* Ag2GeS3 (Imm2): r²SCAN atomic volume 22.2 Å^3/atom [expt.: Ag2GeS3 (Cmc21): volume = 22.06 Å³/atom (diffraction)]
* CaCu3Si4O12 (Im-3): PBEsol atomic volume 8.4 Å^3/atom